Calculated properties

With PBE, we obtain for ordered Ge₀.₂₅Si₀.₇₅ (space group P3m1) (ε_[0001] = +0.8%, uniaxial) (remark: without LO-TO splitting) a top optical phonon of 479 cm-1. As measured, Ge0.25Si0.75 (diamond-type random alloy, Fd-3m) has a highest zone-centre phonon of 502 cm⁻¹ (film, 300 K, Raman scattering). With PBE, we obtain for AlCoRhTi (space group Pmmm) a net moment of 0.15 μB/atom. With PET-MAD-S 1.6 (machine-learned potential), we obtain for ordered InTe₀.₅S₀.₅ (space group Fmmm) (ε_[001] = -1.6%, uniaxial) an energy relative to the unstrained cell of 0.601 meV/atom and a uniaxial stress, positive in tension of -0.412 GPa. Calculations on a two-dimensional crystal of ordered WS₀.₅Se₁.₅ with GFN1-xTB (tight binding) yield a mean electron mass of 0.46 m_e. With PBEsol, we obtain for VTaN₂ (space group Imm2) a volume of 9.6 Å³/atom. With LDA, we obtain for TcLiAgCl₆ (space group R3) a volume of 19.9 Å³/atom. Calculations on Mn2SeSO8 (space group Amm2) with r²SCAN yield a lattice constant a of 6.783 Å, a lattice constant b of 5.443 Å, a lattice constant c of 8.167 Å, a density of 3.843 g/cm³, a mean distance to the nearest neighbour of 1.650 Å and a shortest distance from Se to its first shell of neighbours of 1.636 Å. Calculations on InIr₄Fe₃ (space group Pmmm) with r²SCAN yield a net moment of 1.65 μB/atom. With LDA, we obtain for Pb₃SiGe₄ (space group P-43m) an energy of formation of 0.25 eV/atom. Calculations on NiCoRu (space group I4mm) (fixed FeCoNi cell) with r²SCAN (remark: doubtful) yield a net moment of 0.77 μB/atom. With GFN1-xTB (tight binding), we obtain for B₄PAs₂Sb (space group R3m) a shear modulus (Hill average) of 114.6 GPa, a Young's modulus (Hill average) of 273.9 GPa, an elastic constant C11 of 319.2 GPa, an elastic constant C12 of 71.19 GPa, an elastic constant C13 of 57.83 GPa and an elastic constant C33 of 336.5 GPa. Calculations on PtS (space group P42/mmc) (+1.8% shear strain between [110] and [001]) with MS2 yield a computed band gap of 0.65 eV. In the lab, unstrained PtS (P42/mmc) shows a band gap of 0.64 eV (thermal gap). With PBE, we obtain for Pd2GeSi (space group Pmc21) a lattice constant a of 3.498 Å, a lattice constant b of 6.278 Å, a lattice constant c of 5.764 Å, a density of 8.228 g/cm³, a mean distance to the nearest neighbour of 2.483 Å and a shortest distance from Ge to its first shell of neighbours of 2.522 Å. With EAM (force field), we obtain for WMo3 (space group Pmma) (+3.6% uniaxial strain along [001]) a volume of 16.0 Å³/atom. Calculations on MgGeZn₂O₄ (space group Pm) with MACE-MPA-0 (machine-learned potential) yield a volume of 13.7 Å³/atom. With PBEsol, we obtain for NaCl-type CsI (ε_biax = -1.5% in the (001) plane) a hole mass (harmonic mean over directions) of 1.078 m_e, an energy relative to the unstrained cell of 2.397 meV/atom and a mean in-plane stress, positive in tension of -0.460 GPa. With r²SCAN, we obtain for HfTa2NbO8 (space group Imm2) (-0.8% biaxial strain in the (100) plane) a volume of 11.8 Å³/atom. With PET-OMat-S (machine-learned potential), we obtain for SnCuNi₂ (space group F-43m) (remark: without LO-TO splitting) a top optical phonon of 218 cm-1. Calculations on Pb2HfSnO6 (space group P4mm) with rSCAN yield a volume of 13.8 Å³/atom. With optB88-vdW, we obtain for a two-dimensional crystal of Bi₂Se₃ an ionization energy of 6.18 eV. With PBE, we obtain for a two-dimensional crystal of Ge₄S₅Te₂Se a computed band gap of 0.00 eV. Calculations on ordered SnSe₀.₅Te₁.₅ (space group P3m1) with PBE+D3(BJ) yield a density of states within about 0.2 eV of the Fermi level of 0.538 states/eV per atom. With r²SCAN, we obtain for Ca₂Cs₂Cl₃Br₃ (space group Pmm2) an energy of formation of -2.49 eV/atom. Calculations on Cu₁₁Ag₃Co₂ (space group P3m1) with EAM (force field) yield a volume of 13.0 Å³/atom.